Computed values

[DFT (PBEsol)] ScGaN2 [P3m1], +5.4% shear strain between [11-20] and [0001]: mean electron effective mass = 0.26 m_e
[PW91] B2 AuMg [Pm-3m, cubic], at 15 GPa: calculated band gap = 0.00 eV
[DFT (PBEsol)] MgCdSSe [P3m1, trigonal]: hole mass (harmonic mean over directions) = 0.402 m_e
[DFT (PBE)] LiAuS [Fddd]: volume = 19.5 Å³/atom; vs measured: volume = 18.69 Å³/atom (153 K, diffraction)
[DFT-LDA] delafossite AlCuO2 [R-3m, rhombohedral], (0001) in-plane biaxial strain of -2.4%: calculated smallest direct gap = 2.482 eV
[DFT (PBE)] Ti3SiGe4 [P3m1], on the lattice of Sn3SiGe4 (remark: doubtful): largest spin moment on one atom = 1.247 μB
[SevenNet-l3i5 (machine-learned potential)] NiTiGe2 [Pmn2_1, orthorhombic], (001) in-plane biaxial strain of -0.75%: energy relative to the unstrained cell = 1.046 meV/atom, mean in-plane stress, positive in tension = -1.491 GPa
[DFT (PBEsol)] AlGa3P2Sb2 [Pmm2, orthorhombic]: volume = 24.2 Å³/atom
[HSE06@PBE] GaInBN3 [Cm, monoclinic]: calculated band gap = 2.42 eV
[DFT (PBE)] Mn3Sm2Si6 [Amm2, orthorhombic]: volume = 17.4 Å³/atom
[MACE-MPA-0 (machine-learned potential)] Ni5PtGe2Si4 [Pm, monoclinic], (010) in-plane biaxial strain of +3%: energy relative to the unstrained cell = 12.73 meV/atom, mean in-plane stress, positive in tension = 4.941 GPa
[GW (G0W0@PBE)] ordered Mg0.5Zn0.5O [P3m1, trigonal], (0001) in-plane biaxial strain of +3.6%: calculated band gap = 3.21 eV; vs measured: Mg0.5Zn0.5O (alloy, P63mc): band gap = 4.5 eV (film)
[DFT (PBE)] HFeO2 [Pmn21]: density of states within about 0.2 eV of the Fermi level = 0.450 states/eV per atom, spin polarisation near the Fermi level = -99.90 %, largest spin moment on one atom = 0.843 μB; vs measured: HFeO2 (α (goethite), Pnma): ordered moment = 4 μB (for Fe)
[PBE+D3] MgSnO2 [P4mm, tetragonal] (remark: doubtful: it includes the strain energy of another functional's geometry): formation energy = -1.78 eV/atom
[r²SCAN+D3(BJ)] B4N3P [P-6m2, hexagonal] (remark: doubtful): formation energy = -0.36 eV/atom
[DFT (PBEsol)] AlBNP [R3m, rhombohedral] (remark: without LO-TO splitting): highest zone-center phonon frequency = 858 cm-1
[DFT (PBEsol)] ordered In1.5Ga0.5O3 [R3, rhombohedral], (10-10) in-plane biaxial strain of +0.8% (remark: doubtful): hole mass (harmonic mean over directions) = 1.572 m_e
[DFT (PBEsol)] Pt3Co2Si10 [I4/mmm, tetragonal], at 4.5 GPa: density of states within about 0.4 eV of the Fermi level = 0.174 states/eV per atom
[MS2] Pb5C4Ge [R3m, rhombohedral]: calculated band gap = 0.00 eV
[DFT (PBE)] Ti2ZrHfO8 [P-4m2, tetragonal]: formation energy = -3.15 eV/atom
[DFT (PBEsol)] SnLiSr [P6_3/mmc, hexagonal], (0001)-plane biaxial strain: +1.5%, cell clamped out of plane (remark: doubtful): density of states within about 0.4 eV of the Fermi level = 0.218 states/eV per atom
[DFT (PBEsol)] rutile TiO2 [P4_2/mnm, tetragonal], (100) in-plane biaxial strain of -1.2% (remark: without LO-TO splitting): highest zone-center phonon frequency = 801 cm-1; vs measured: unstrained TiO2 (rutile, P42/mnm): highest zone-centre phonon = 826 cm⁻¹ (single crystal, B2g mode)
[r2SCAN meta-GGA] ordered ZnS0.5Se0.5 [P3m1, trigonal], (11-20) in-plane biaxial strain of +1%: strain normal to the (11-20) plane = -0.770 %
[vdW-DF-cx] BiMnNa [P4/nmm, tetragonal]: net magnetic moment = 0.00 μB/atom